First-principles data

DFT (r2SCAN) predicts that Rb<sub>3</sub>RhO<sub>4</sub> in #139 (-3% uniaxial strain along [100]) (remark: doubtful: the gap is so narrow that the bands may be crossed or inverted) has a calculated VBM–CBM gap of 0.11 eV.

DFT (r2SCAN) predicts that Sc2FeZn4Ge2 in I4/mmm (spins alternating (110) planes) has a mass per unit volume of 6.029 g/cm³ and a mean nearest-neighbour distance of 2.599 Å.

PBEsol+SOC predicts that Ni<sub>5</sub>PbGe in #123 has an electronic DOS in a window of about ±0.2 eV centered on the Fermi energy of 0.254 states/eV per atom.

TASK predicts that C<sub>4</sub>H<sub>3</sub>Cl<sub>2</sub>NS in #14 (at 6 GPa) has a conduction-band effective mass of 1.35 m_0.

SevenNet-l3i5 (machine-learned potential) predicts that PdNi<sub>2</sub>In in #119 has a volume per atom of 14.5 Å³/atom.

SevenNet-0 (machine-learned potential) predicts that Rb<sub>2</sub>SrZn<sub>2</sub>S<sub>4</sub> in #12 has a softest optical mode frequency at q = 0 (negative if unstable) of 44.37 cm⁻¹.

mBEEF predicts that FeTl<sub>12</sub> in #204 has a magnetization M of 0.21 μB/atom.

LDA+U gives CuAlF<sub>5</sub> in #71 a maximum atom-resolved spin moment of 0.828 μB.

PET-OMAD-S (machine-learned potential) gives Al7Sb5As2 in R3m (+2% biaxial strain in the (0001) plane, other dimensions held) a ΔE vs. the undeformed cell of 8.607 meV per atom and a half-trace of the in-plane stress tensor (compression negative) of 2.410 GPa.

hybrid DFT (HSE06) predicts that Cs<sub>2</sub>Cd<sub>2</sub>PBi in #99 (on the lattice of Cs2Cd2AsBi) (remark: doubtful) has a calculated VBM–CBM gap of 0.37 eV.

DFT (r2SCAN) predicts that YIn<sub>3</sub>AlN<sub>5</sub> in #160 has a calculated smallest direct gap of 0.707 eV.

SevenNet-0 (machine-learned potential) predicts that Mo<sub>4</sub>AuGeC<sub>2</sub> in #187 has an incompressibility of 159 GPa.

r2SCAN+SOC predicts that Rb<sub>4</sub>In<sub>4</sub>As<sub>3</sub>P in #1 has a calculated smallest direct gap of 0.945 eV.

DFT (PBEsol) predicts that PbHfSiO<sub>5</sub> in #15 (+1.5% biaxial strain in the (100) plane) has a volume per atom of 13.8 Å³/atom.

TASK predicts that LiTiPtGa in #216 has a hole eff. mass (directional harmonic avg.) of 0.892 m_0 and a median optical transition energy of 3.137 eV.

r2SCAN+D3(BJ) predicts that C<sub>20</sub>H<sub>14</sub>N<sub>2</sub>S<sub>6</sub> in #14 (at 1.5 GPa) has a volume per atom of 10.7 Å³/atom. When C20H14N2S6 (P21/c) at ambient pressure is measured, the volume is 12.11 Å³/atom (271 K, diffraction).

DFT (r2SCAN) predicts that Ta3TiRh4Cu16 in P-43m (at 4 GPa) has a volume per atom of 12.4 Å³/atom.

MACE-MPA-0 (machine-learned potential) predicts that NaAs<sub>4</sub>N<sub>3</sub>O<sub>6</sub> in #191 (remark: doubtful: it includes the strain energy of another functional's geometry) has a formation energy per atom of -0.97 eV per atom.

HSE06+D3(BJ) predicts that As<sub>4</sub>SeO<sub>7</sub> in #2 has a calculated smallest direct gap of 3.315 eV.

SevenNet-0 (machine-learned potential) gives Ge6Si5C3 in Cm (-1% uniaxial strain along [001]) (remark: doubtful: it relaxed to a cell whose proportions differ from the given one's by over 8%) a ΔE vs. the undeformed cell of 0.399 meV per atom and a longitudinal stress in uniaxial tension (+) or compression (−) of -0.774 GPa.

r2SCAN+rVV10 gives Ga<sub>3</sub>B<sub>3</sub>N<sub>4</sub>As<sub>2</sub> in #38 a volume per atom of 14.0 Å³/atom.

rev-vdW-DF2 predicts that Bi<sub>3</sub>S<sub>3</sub>Se<sub>2</sub> in #139 has a calculated VBM–CBM gap of 0.00 eV.

OFR2 predicts that BaSbAs in #11 (-1% uniaxial strain along [001]) (remark: doubtful) has an electronic DOS in a window of about ±0.2 eV centered on the Fermi energy of 0.317 states/eV per atom.

evGW0@r2SCAN gives SrGa<sub>2</sub>O<sub>4</sub> in #62 a calculated smallest direct gap of 5.050 eV.